{"compound": "ZrPtP", "space_group": "P-6m2", "method": "r2SCAN", "formation energy [eV/atom]": -1.2}
{"compound": "TiReO5(CN)", "space_group": "Cm", "method": "r2SCAN+rVV10", "formation energy [eV/atom]": -1.6}
{"compound": "CsSb2F7", "space_group": "Fmm2", "method": "r2SCAN", "formation energy [eV/atom]": -2.6}
{"compound": "BiBeO2F", "space_group": "P4mm", "method": "r2SCAN", "formation energy [eV/atom]": -2.2}
{"compound": "Pb2B2O5", "space_group": "C2/c", "method": "r2SCAN", "formation energy [eV/atom]": -1.8}
{"compound": "Hf2ZrN", "space_group": "P63/mmc", "method": "r2SCAN", "formation energy [eV/atom]": -1.0}
{"compound": "HfRh2Be", "space_group": "Fm-3m", "method": "r2SCAN", "formation energy [eV/atom]": -0.8}
{"compound": "PtO(SO4)", "space_group": "P-1", "method": "r2SCAN+D4", "formation energy [eV/atom]": -0.9}
{"compound": "ThSbTe", "space_group": "P4/nmm", "method": "PBE", "formation energy [eV/atom]": -1.0}
{"compound": "ThFe2B6", "space_group": "Immm", "system": "spin polarization neglected", "method": "r2SCAN", "formation energy [eV/atom]": -0.4}
{"compound": "GeH", "space_group": "P63mc", "method": "HSE06", "formation energy [eV/atom]": 0.1}
{"compound": "GaAlS3", "space_group": "Cc", "method": "r2SCAN+rVV10", "formation energy [eV/atom]": -1.0}
{"compound": "Zr2ReRh", "space_group": "Fm-3m", "method": "r2SCAN", "formation energy [eV/atom]": -0.6}
{"compound": "Nb6PdAu", "space_group": "Pm-3", "method": "r2SCAN+rVV10", "formation energy [eV/atom]": -0.1}
{"compound": "KCa4(BO3)3", "space_group": "Ama2", "method": "PBEsol", "formation energy [eV/atom]": -2.9}
{"compound": "double perovskite Sr2ScTaO6", "space_group": "P21/c", "method": "PBEsol", "formation energy [eV/atom]": -3.3}
{"compound": "KBa2NH2", "space_group": "R-3m", "method": "r2SCAN", "formation energy [eV/atom]": -0.5}
{"compound": "InO(OH)", "space_group": "Pmn21", "method": "r2SCAN+rVV10", "formation energy [eV/atom]": -1.6}
{"compound": "M'-type YTaO4", "method": "HSE06", "formation energy [eV/atom]": -3.4, "experiment": "formation enthalpy = -3.571 eV/atom (M' monoclinic, powder, 298 K, oxide melt solution calorimetry with literature oxide enthalpies)"}
{"compound": "NiBi3", "space_group": "Pnma", "method": "r2SCAN", "formation energy [eV/atom]": 0.0, "experiment": "formation enthalpy = -8.001 kJ/mol, or -0.02073 eV/atom (298.15 K, solution calorimetry in liquid Bi)"}
{"compound": "InSnF3", "space_group": "R3m", "method": "r2SCAN", "formation energy [eV/atom]": -2.1}
{"compound": "Tl2Te", "space_group": "P63/mmc", "method": "HSE06+D3", "formation energy [eV/atom]": -0.2, "experiment": "Tl2Te (C2/c): formation enthalpy = -92 kJ/mol (298 K)"}
{"compound": "Pb2SnGeS4", "space_group": "Cm", "method": "r2SCAN", "formation energy [eV/atom]": -0.5}
{"compound": "AcTh2", "space_group": "I4/mmm", "method": "PBEsol", "formation energy [eV/atom]": 0.1}
{"compound": "Fe7SnN2", "space_group": "I-42m", "method": "r2SCAN", "formation energy [eV/atom]": 0.0}
{"compound": "CsLiBe2Cl6", "space_group": "P1", "method": "r2SCAN+rVV10", "formation energy [eV/atom]": -2.0}
{"compound": "perovskite LiNiH3", "method": "r2SCAN", "formation energy [eV/atom]": -0.3}
{"compound": "Li2PdH4", "space_group": "Cmce", "method": "r2SCAN+rVV10", "formation energy [eV/atom]": -0.3}
{"compound": "Sr2ThS3", "space_group": "C2/m", "method": "r2SCAN", "formation energy [eV/atom]": -2.2}
{"compound": "P2O3S2", "space_group": "C2", "method": "r2SCAN+rVV10", "formation energy [eV/atom]": -1.4}
{"compound": "LiLaW2O8", "space_group": "P1", "method": "r2SCAN", "formation energy [eV/atom]": -2.7}
{"compound": "CsCoTi2O6", "space_group": "P-31m", "method": "r2SCAN", "formation energy [eV/atom]": -2.6}